At the r2SCAN level, orthorhombic Ge<sub>6</sub>TaV<sub>2</sub> (space group C222) shows a resistivity at 300 K of 74 μΩ cm.

According to AM05, tetragonal CuHfPdPt (space group I-4m2) (biaxially strained by +0.8% in the (001) plane) has a volume of 15 Å³ per atom.

According to Hartree-Fock, c-N<sub>4</sub>Zr<sub>3</sub> (space group I-43d) (biaxially strained by +2% in the (001) plane) has a lowest optical phonon at the zone centre (negative if imaginary) of 62.81 cm⁻¹.

At the PBEsol level, monoclinic Al<sub>3</sub>GaN<sub>4</sub> (space group C2/m) (-1.5% biaxial strain parallel to (001), zero out-of-plane strain) shows an energy relative to the unstrained cell of 8.518 meV/atom and a mean in-plane stress, positive in tension of -10.45 GPa.

When unstrained Cu3Sn (Cmcm) is measured, the band gap is 0 eV (metallic, no gap). According to PBEsol, hexagonal Cu<sub>3</sub>Sn (space group P6<sub>3</sub>/mmc) (+2% biaxial strain parallel to (0001), zero out-of-plane strain) has a theoretical band gap of 0.0 eV.

According to r2SCAN, orthorhombic CaS<sub>4</sub>Zn<sub>3</sub> (space group Amm2) has a mean electron effective mass of 0.20 electron masses.

Measurements on OSr (Fm-3m) find a thermal conductivity of 10 W/(m K) (ceramic, 298 K), a thermal conductivity of 12 W/(m K) (300 K) and a thermal conductivity of 10 W/(m K) (300 K). According to PBEsol, hexagonal OSr (space group P6<sub>3</sub>/mmc) has a mean lattice thermal conductivity at 300 K of 8.058 W/(m K), a lattice thermal conductivity across the c axis at 300 K of 7.682 W/(m K), a lattice thermal conductivity along the c axis at 300 K of 8.810 W/(m K) and a mean lattice thermal conductivity at 300 K with a single isotope of each element of 8.082 W/(m K).

As measured, Cu0.75Ni0.25 (alloy, Fm-3m) has a resistivity of 30.6 μΩ cm (polycrystal, 293 K, annealed, nominal composition). At the PBEsol level, hexagonal Cu<sub>3</sub>Ni (space group P6<sub>3</sub>/mmc) shows a resistivity at 300 K of 3 μΩ cm.